tungsten(VI) oxide (space group P4̄2₁m, tetragonal) was studied in DFT (r2SCAN), where its cell volume per atom equals 14 Å^3/atom. When WO3 (P21/c) is measured, the volume is 13.22 Å³/atom (diffraction).

ordered MoS₁.₂₅Se₀.₇₅ (space group Pm, monoclinic) (-1.6% biaxial strain in the (001) plane) was studied in PBE+D3(BJ), where its cell volume per atom equals 18 Å^3/atom.

Within DFT-PBEsol, Sc2GaN3 (space group Immm) is found to have a cell volume per atom of 11 Å^3/atom.

barium plumbate (space group Imma, orthorhombic) (started as C2/m) was studied in DFT-PBEsol, where its cell volume per atom equals 16 Å^3/atom. In the lab, it shows a volume of 15.44 Å³/atom (diffraction).

ZrGeSi₂O₈ (space group I4̄, tetragonal) was studied in rigid-ion Morse (force field), where its cell volume per atom equals 10 Å^3/atom.

scandium niobate (space group Cmmm, orthorhombic) (+0.75% uniaxial strain along [100]) was studied in MACE-MPA-0 (machine-learned potential), where its cell volume per atom equals 12 Å^3/atom.

ReTiBa₂O₆ (space group Fm3̄m, cubic) was studied in DFT-PBEsol, where its cell volume per atom equals 13 Å^3/atom.

Within DFT (r2SCAN), ordered Hf₀.₅Ti₀.₅O₂ (space group Pc, monoclinic) (-1.5% uniaxial strain along [001]) is found to have a cell volume per atom of 11 Å^3/atom.

ordered Al₀.₇₅Ga₀.₂₅P (space group P4̄3m, cubic) (-1.5% uniaxial strain along [001]) was studied in GFN1-xTB (tight binding), where its cell volume per atom equals 22 Å^3/atom.

Cu₂CaSrO₄ (space group P4/mmm, tetragonal) was studied in DFT-PBEsol, where its cell volume per atom equals 12 Å^3/atom.

Within DFT-PBE, zinc-blende aluminum arsenide (space group F4̄3m, cubic) is found to have a cell volume per atom of 24 Å^3/atom. Experiment gives it a volume of 22.67 Å³/atom (diffraction).

ordered W₀.₅Mo₀.₅O₃ (space group P4cc, tetragonal) (-1% biaxial strain in the (001) plane) was studied in DFT-PBE, where its cell volume per atom equals 14 Å^3/atom.